InCuSiS$_{4}$ in I-4
functional: r²SCAN
atomic volume: 21.8 Å³/atom

BeW$_{2}$B in Amm2
functional: r²SCAN
atomic volume: 10.8 Å³/atom

VS in P6$_{3}$/mmc
functional: r²SCAN
atomic volume: 15.7 Å³/atom
experiment: volume = 14.21 Å³/atom (diffraction)

Bi$_{4}$GaIn$_{3}$ in P-43m
functional: r2SCAN+rVV10
atomic volume: 32.3 Å³/atom

Ca2RuIrO6 in P21/c
functional: r²SCAN
atomic volume: 11.4 Å³/atom

Re$_{2}$C in P6$_{3}$/mmc
functional: r²SCAN
atomic volume: 11.5 Å³/atom

Ta$_{4}$SeS in P4mm
functional: r2SCAN+rVV10
atomic volume: 17.9 Å³/atom

AgCl2 in C2/m
functional: r2SCAN+rVV10
atomic volume: 23.9 Å³/atom